Computed values

KScTi$_{2}$O$_{6}$ in P4/mmm by MACE-MPA-0 (machine-learned potential) -> elastic constant C11 288.0 GPa, elastic constant C12 127.8 GPa, elastic constant C13 101.1 GPa, elastic constant C33 401.3 GPa, elastic constant C44 -0.02 GPa
fcc Fe in Fm$\bar{3}$m by LAK (remark: not the ground state; doubtful) -> elastic constant C11 118.5 GPa, elastic constant C12 173.2 GPa, elastic constant C44 119.6 GPa; vs measured: C11 = 154 GPa (fcc, 1428 K), C12 = 122 GPa (fcc, 1428 K), C44 = 77 GPa (fcc, 1428 K)
CdHgAsBr in R3m by PET-OMat-S+D3(BJ) (machine-learned potential) -> elastic constant C11 49.32 GPa, elastic constant C12 41.96 GPa, elastic constant C13 16.64 GPa, elastic constant C33 49.38 GPa, elastic constant C44 1.40 GPa
PtCuCo in F-43m by PET-OMat-S (machine-learned potential) -> elastic constant C11 147.6 GPa, elastic constant C12 142.0 GPa, elastic constant C44 -5.45 GPa
Hf$_{3}$Sn in Fm$\bar{3}$m by DFT (PBEsol) (remark: doubtful: the cell is unstable against strain in DFT) -> elastic constant C11 102.2 GPa, elastic constant C12 124.0 GPa, elastic constant C44 54.46 GPa
CdZn$_{2}$ in P6/mmm by PET-OMAD-S (machine-learned potential) -> elastic constant C11 93.57 GPa, elastic constant C12 75.59 GPa, elastic constant C13 54.00 GPa, elastic constant C33 66.06 GPa, elastic constant C44 -14.79 GPa
BaCaAs in I4/mmm by SevenNet-l3i5 (machine-learned potential) -> elastic constant C11 35.04 GPa, elastic constant C12 3.72 GPa, elastic constant C13 18.02 GPa, elastic constant C33 82.79 GPa, elastic constant C44 -4.29 GPa
face-centered cubic Pt by GFN1-xTB (tight binding) -> elastic constant C11 196.9 GPa, elastic constant C12 189.0 GPa, elastic constant C44 -15.84 GPa; vs measured: C11 = 348.7 GPa (single crystal, 300 K, inelastic X-ray scattering), C12 = 250.7 GPa (fcc, 298 K), C44 = 76.5 GPa (fcc)
In$_{2}$CuCl$_{3}$ in P$\bar{3}$m1 by PET-OMat-S (machine-learned potential) (remark: doubtful: it relaxed to a cell whose proportions differ from the given one's by over 8%) -> elastic constant C11 -182.6 GPa, elastic constant C12 229.3 GPa, elastic constant C13 27.81 GPa, elastic constant C33 58.06 GPa, elastic constant C44 -15.97 GPa
Mo in Fm$\bar{3}$m by SevenNet-l3i5 (machine-learned potential) (remark: doubtful: the cell is unstable against strain in DFT) -> elastic constant C11 163.8 GPa, elastic constant C12 231.4 GPa, elastic constant C44 38.27 GPa
LiAlO$_{2}$ in R$\bar{3}$m by PET-OMat-S (machine-learned potential) (remark: doubtful: the cell is unstable against strain in DFT) -> elastic constant C11 275.3 GPa, elastic constant C12 74.73 GPa, elastic constant C13 25.90 GPa, elastic constant C33 411.7 GPa, elastic constant C44 -33.13 GPa
MgGeSi$_{2}$N$_{4}$ in I$\bar{4}$ by PET-OMat-S (machine-learned potential) -> elastic constant C11 257.7 GPa, elastic constant C12 100.7 GPa, elastic constant C13 134.2 GPa, elastic constant C33 154.5 GPa, elastic constant C44 -411.4 GPa
Cu2SnGeO6 in R3 by SevenNet-l3i5 (machine-learned potential) -> elastic constant C11 232.9 GPa, elastic constant C12 171.7 GPa, elastic constant C13 96.96 GPa, elastic constant C33 198.6 GPa, elastic constant C44 -50.33 GPa
Cs$_{2}$Zn$_{3}$N$_{2}$O in P6/mmm by MACE-MPA-0+D3(BJ) (machine-learned potential) -> elastic constant C11 48.12 GPa, elastic constant C12 69.37 GPa, elastic constant C13 0.65 GPa, elastic constant C33 44.69 GPa, elastic constant C44 -6.09 GPa
NdRuO$_{3}$ in Pm$\bar{3}$m by SevenNet-0 (machine-learned potential) -> elastic constant C11 249.8 GPa, elastic constant C12 131.7 GPa, elastic constant C44 -6.69 GPa
Ga$_{3}$BIn in Pm$\bar{3}$m by MACE-MPA-0 (machine-learned potential) -> elastic constant C11 43.65 GPa, elastic constant C12 53.64 GPa, elastic constant C44 9.26 GPa